Simulation summary

ordered Ge₀.₂₅Si₀.₇₅ [P3m1]; LDA; average volume per atom 20.0 A^3/atom
D019 Fe₃Sn, FM spin arrangement; PBE; average volume per atom 13.9 A^3/atom [expt.: Fe3Sn (P63/mmc): volume = 13.98 Å³/atom (diffraction)]
ordered Zr₀.₂₅Ti₀.₇₅O₂ [Cm], uniaxially strained by +1% along [100]; rigid-ion Morse (force field); average volume per atom 12.3 A^3/atom
molybdic anhydride-II [P2₁/m]; rVV10; average volume per atom 12.9 A^3/atom [expt.: MoO3 (Pnma): volume = 12.69 Å³/atom (diffraction)]
zinc-blende cadmium monosulfide, uniaxially strained by -1% along [111]; SevenNet-l3i5 (machine-learned potential); average volume per atom 26.1 A^3/atom [expt.: unstrained CdS (F-43m): volume = 24.81 Å³/atom (diffraction)]
MoNbS₈W₂ [P3m1], (0001) in-plane biaxial strain of -0.8%; GFN1-xTB (tight binding); average volume per atom 16.8 A^3/atom
hcp titanium; GFN1-xTB (tight binding); average volume per atom 18.3 A^3/atom [expt.: volume = 17.66 Å³/atom (diffraction)]
ordered Ga₀.₅Al₀.₅P₀.₇₅As₀.₂₅ [Amm2], uniaxially strained by +1.2% along [010]; PBEsol+D3; average volume per atom 20.9 A^3/atom
CuAu-I-type GaAs₀.₅Sb₀.₅, (001) in-plane biaxial strain of +2.4%; r²SCAN+SOC; average volume per atom 26.4 A^3/atom
CoCuSeTe [R3m]; PET-OMat-S (machine-learned potential); average volume per atom 17.8 A^3/atom
ordered In₀.₇₅Ga₀.₂₅Se₀.₇₅S₀.₂₅ [P3m1], at a pressure of 4 GPa; PET-OMat-S+D3(BJ) (machine-learned potential); average volume per atom 24.7 A^3/atom
CMg₃Te [Pm3̄m], (001) in-plane biaxial strain of -0.8%; PBEsol+D3(BJ); average volume per atom 17.2 A^3/atom